Calculated properties

- Bi1 Rb1 S2 (space group R-3m, No. 166): HSE06 computed energy band gap 2.0 eV [measured: band gap = 1.36 eV (300 K, thermal gap)]
- chalcopyrite silver indium diselenide: PBE ρ 5.46 g/cm3, atomisation energy per atom 2.94 eV atom⁻¹, DOS at the Fermi level 0.00 per eV per atom [measured: density = 5.81 g/cm³ (chalcopyrite, X-ray), cohesive energy = 3.122 eV per atom (mass spectrometry)]
- Ba3 C4 Cl14 Tb8 (space group P-3, No. 147): r²SCAN+rVV10 ρ 4.82 g/cm3, decomposition energy (negative if stable) 84 meV/atom
- GaVO4 (space group Cmcm): r2SCAN ρ 4.46 g/cm3, decomposition energy (negative if stable) -23 meV/atom, atomisation energy per atom 5.48 eV atom⁻¹
- Mo1 Na4 O5 (space group P-1, No. 2): PBE ρ 3.54 g/cm3, decomposition energy (negative if stable) 7 meV/atom, atomisation energy per atom 4.50 eV atom⁻¹
- rubidium bromide (space group P63/mmc, No. 194): HSE06 computed minimum direct energy gap 5.47 eV [measured: RbBr (Fm-3m): band gap = 7.7 eV (single crystal)]
- Cs3LuCl6 (space group Fm-3m): r2SCAN ρ 3.32 g/cm3, decomposition energy (negative if stable) 61 meV/atom, atomisation energy per atom 3.83 eV atom⁻¹
- Mn1 Os2 Si1 (space group Fm-3m, No. 225): PBE ρ 14.69 g/cm3, decomposition energy (negative if stable) 23 meV/atom, atomisation energy per atom 6.53 eV atom⁻¹, DOS at the Fermi level 0.54 per eV per atom
- Au1 Cs1 Na4 Sn4 (space group I-4, No. 82): r2SCAN ρ 4.39 g/cm3, atomisation energy per atom 2.38 eV atom⁻¹
- Ba2 C1 N4 (space group P2/c, No. 13): r²SCANh highest magnetic moment on any atom 0.28 μ_B, Js 0.00 T, magnetic energy difference ΔE = E_other − EFM (lowest-energy other order) -287 meV per magnetic atom
- Co1 Cu1 F6 Mn1 (space group P1, No. 1): r²SCAN+U formation energy -2.4 eV atom⁻¹
- Ag1 K1 Np1 S3 (space group Cmcm, No. 63): r2SCAN bulk elastic modulus 33 GPa
- W2MoO2Br11 (space group P1): r²SCAN+rVV10 ρ 4.81 g/cm3, decomposition energy (negative if stable) 22 meV/atom, atomisation energy per atom 3.72 eV atom⁻¹
- Lu1 Mg2 O6 Ta1 (space group R3, No. 146): r2SCAN formation energy -3.3 eV atom⁻¹
- MgIn2Se4 (space group C2/m): r2SCAN mean atomic volume 28 Å³ per atom
- Ag2MnHfSe4 (space group I-42m): PBE mean atomic volume 27 Å³ per atom
- ZnSe·2H2O (space group Pmn21, No. 31): r²SCAN+D4 magnetic moment per atom 0.0 μ_B/atom
- Cl1 Rh1 Te1 (space group C2/m, No. 12): HSE06 computed energy band gap 1.7 eV [measured: band gap = 0.7 eV (295 K, transmission EELS excitation onset)]
- ZnMnV4O8 (space group I-4): r²SCAN+U magnetic moment per atom 0.4 μ_B/atom
- Cu1 La2 O6 Tc1 (space group P21/c, No. 14): r2SCAN computed minimum direct energy gap 0.88 eV
- C4 Ge1 Ta5 (space group R3m, No. 160): r2SCAN ρ 13.87 g/cm3, decomposition energy (negative if stable) 54 meV/atom, atomisation energy per atom 8.00 eV atom⁻¹, DOS at the Fermi level 0.41 per eV per atom
- sodium fluoride (space group R3m, No. 160): HSE06 mean atomic volume 13 Å³ per atom [measured: NaF (Fm-3m): volume = 12.44 Å³/atom (303 K, diffraction)]
- Br1 I4 La2 Rb1 (space group I4/mcm, No. 140): HSE06+D3 formation energy -1.7 eV atom⁻¹
- K2Ti6O12Se (space group C2/m): r²SCAN+rVV10 computed minimum direct energy gap 0.89 eV